Calculated properties

Compound & Symmetry & System & Functional & Remark & Result & measured \\
\hline
ordered Ga0.5Al0.5N & P3m1 & uniaxially strained by -2.25% along [11-20] & HSE06@PBE & - & calculated lowest direct band-gap energy E_dir 4.329 eV & - \\
Mg2Zn3O5 & Cm & - & DFT (PBE) & without LO-TO splitting & ω_max(Γ) 562 cm-1 & - \\
ordered Hf0.5Zr0.25Ti0.25O2 & P-42m & uniaxially strained by +1.5% along [100] & DFT (PBEsol) & doubtful & directionally averaged hole effective mass (harmonic mean) 2.463 m_0 & - \\
SnMo6S8 Chevrel phase & - & (10-10) plane strained biaxially by -0.8% & DFT (PBEsol) & - & calculated bandgap energy 0.0 eV & unstrained SnMo6S8 (R-3): band gap 0 eV (a metal, no gap) \\
NiAs-type ScTe & P63/mmc & +2% biaxial strain in the (0001) plane & DFT (PBEsol) & doubtful & average v_F 3.465 10⁵ m/s & - \\
Mg2Pt & Fm-3m & - & DFT (PBE) & without LO-TO splitting & ω_max(Γ) 269 cm-1 & - \\
H2O (water) & Cmc21 & - & HSE06@PBE & - & calculated bandgap energy 7.4 eV & H2O (ice, P63/mmc): optical gap 7.4 eV (ultraviolet absorption edge) \\
L12 SnMg3 & - & - & MACE-MPA-0 (machine-learned potential) & without LO-TO splitting & ω_max(Γ) 216 cm-1 & - \\
ordered Ga0.2Al0.8P & Cm & - & PET-OMAD-S+D3(BJ) (machine-learned potential) & - & volume 20 Å3/atom & - \\
Al3As2Sb & I-4m2 & -2% biaxial strain in the (001) plane & PET-OMAD-S (machine-learned potential) & - & ΔE vs. the undeformed cell 5.757 meV/atom; average in-plane stress (σ_xx + σ_yy)/2 (tensile > 0) -1.868 GPa & - \\
Cd2Zn2LaNaP4 & Pm & +3% uniaxial deformation along [010], cell otherwise fixed & HSE06@PBE & - & calculated bandgap energy 1.2 eV & - \\
cubic Y2O3 & Ia-3 & - & DFT (PBE) & doubtful: it includes the strain energy of another functional's geometry & formation energy from the elements -3.6 eV/atom & formation enthalpy -1905.3 kJ/mol (298 K) \\
RuZrSr2O6 & P4/mmm & - & HSE06 hybrid DFT & not the ground state & calculated bandgap energy 0.0 eV & - \\
InCd2N & Cmcm & - & DFT (PBE) & - & N(E) within ~0.2 eV of E_F 0.269 states/eV per atom & - \\
AgLaNCl & R3m & +3% biaxial strain in the (0001) plane & WC & - & ΔE vs. the undeformed cell 14.46 meV/atom; average in-plane stress (σ_xx + σ_yy)/2 (tensile > 0) 3.869 GPa & - \\
NiFeSbI & P3m1 & at the lattice parameters of FeNiSbBr & DFT (PBEsol) & - & magnetization M 0.2 Bohr magnetons per atom & - \\